Computed values

revTPSS predicts that B1 InSe (remark: doubtful: it includes the strain energy of another functional's geometry) has an energy difference ΔE with respect to the I4/mcm phase of 23.93 meV/atom. PBE+U predicts that strontium osmium manganese oxide (Sr3Os2MnO9) in Cmcm, No. 63 has a largest local magnetic moment (spin contribution) of 4.490 Bohr magnetons. TPSS predicts that manganese telluride (MnTe) in P6_3/mmc, No. 194 has a mean Fermi speed of 3.440 10⁵ m/s and a largest local magnetic moment (spin contribution) of 3.856 Bohr magnetons. When it is measured, the ordered moment is 4.62 μB (for Mn, at 2 K, by neutron diffraction, on a single crystal). WC predicts that gamma′-Ni3Al in Pm-3m has a density of states within about 0.2 eV of the Fermi energy of 0.883 states/eV per atom, a mean Fermi speed of 2.407 10⁵ m/s, a DOS spin polarization near EF of -39.30 % and a largest local magnetic moment (spin contribution) of 0.262 Bohr magnetons. Experiment gives Ni3Al (Pm-3m) an ordered moment of 0.075 μB (cubic Cu3Au type (L1_2), for Ni, magnetisation).